Simulation summary

Compound  Space group  Case  Method  Remark  Result  lab value
bromellite (beryllium oxide)  -  -  HSE06+D3  -  elastic constant C33 521 GPa; elastic constant C44 153 GPa; elastic constant C66 172 GPa  C33 = 494 GPa (bromellite), C44 = 147.7 GPa (bromellite, single crystal), C66 = 167 GPa (from X-ray data)
stannite Cu2ZnGeSe4  I-42m  -  HSE06+D3  -  formation energy -0.44 eV/atom  -
tetragonal lead tungstate  -  on the r2SCAN structure  RPA  -  cohesive energy 5.54 eV per atom  -
Zn3P2S8  P-4n2  -  r2SCAN0  -  lattice constant a 7.842 Å; lattice constant c 9.070 Å  a = 7.823, c = 9.053 Å (diffraction)
cubic zirconia  -  -  B3LYP  -  formation energy -3.69 eV/atom  ZrO2 (phase not stated): formation enthalpy = -1097 kJ/mol (298 K)
rhombohedral titanium trifluoride  -  -  r²SCAN  -  volume 14.4 Å³/atom  volume = 14.53 Å³/atom (diffraction)
1T-HfTe2  P-3m1  -  PBE+D3  -  calculated band gap 0.00 eV  -
W5Si3-type Cr5Si3  -  -  DFT-LDA  -  formation energy -0.36 eV/atom  formation enthalpy = -279.6 kJ/mol (298.15 K)
Tl2Hg3Se4  C2/c  on the r2SCAN+rVV10 structure  r2SCAN+rVV10 with independent particles and HSE06's gap, where absorption reaches 1 per μm  by direct transitions alone, 0.38 eV above the indirect gap  calculated optical gap 2.15 eV  optical gap = 1.57 eV (at an unstated temperature)
ThSi2-type barium digermanide  I4_1/amd  -  SCAN  -  formation energy -0.58 eV/atom  -
chromium(II) orthosilicate (Cr2SiO4)  Fddd  -  r2SCANh  in its own antiferromagnetic order  magnetic moment 0.00 μB/atom  -
PbCl2-type barium bromide  -  -  GGA-PBE  -  volume 35.5 Å³/atom  volume = 33.90 Å³/atom (diffraction)
HgCl2  Pnma  -  MS2  -  volume 28.9 Å³/atom  volume = 27.37 Å³/atom (diffraction)
ZrSiO4  I41/amd  -  SCAN  -  isotropic shear modulus 103 GPa; isotropic Young's modulus 269 GPa; isotropic Poisson's ratio 0.303; elastic constant C11 423 GPa; elastic constant C12 66.2 GPa; elastic constant C13 154 GPa  shear modulus = 109 GPa (zircon, single crystal, 298 K, isotropic average, nonmetamict), Young's modulus = 230 GPa (zircon, 298 K), Poisson's ratio = 0.25 (zircon, 298 K), C11 = 426.8 GPa (single crystal, 295 K, adiabatic), C12 = 70.3 GPa (ultrasonic pulse superposition and phase comparison), C13 = 154.2 GPa (zircon, single crystal, set ii of three)
magnesium silicide (Mg2Si)  Fm-3m  -  r2SCAN+rVV10  -  bulk modulus 59 GPa  bulk modulus = 57 GPa
perovskite YTiO3  Pnma  -  GGA-PBEsol  -  bulk modulus 200 GPa  bulk modulus = 163 GPa (GdFeO3-type perovskite, isothermal, from high-pressure compression)
orthorhombic calcium bromide  -  -  PBE+D3  -  formation energy -2.07 eV/atom  formation enthalpy = -682.8 kJ/mol
α-alumina  -  -  RPBE  of the electrons alone, at long wavelengths  refractive index 1.81; birefringence 0.00836  refractive index = 1.76 (sapphire, visible), size of the birefringence = 0.008 (corundum, ruby and sapphire varieties)
Ti2InC  P6_3/mmc  -  DFT-LDA  -  formation energy -0.77 eV/atom  -
B11 ZrAg  -  -  DFT-LDA  -  volume 18.8 Å³/atom  volume = 19.85 Å³/atom (diffraction)
β-gallium(II) sulfide  P6_3/mmc  -  r2SCAN+D4  -  volume 21.6 Å³/atom  volume = 21.57 Å³/atom (diffraction)
Heusler LiPd2Ge  Fm-3m  -  vdW-DF2  -  volume 15.6 Å³/atom  -
gold (Au)  -  -  optB88-vdW  -  volume 18.0 Å³/atom  volume = 16.88 Å³/atom (293 K, diffraction)
perovskite rubidium manganese fluoride  Pm-3m  -  HSE  -  electronic permittivity 2.25  electronic permittivity = 2.09 (single crystal, infrared reflectivity at room temperature)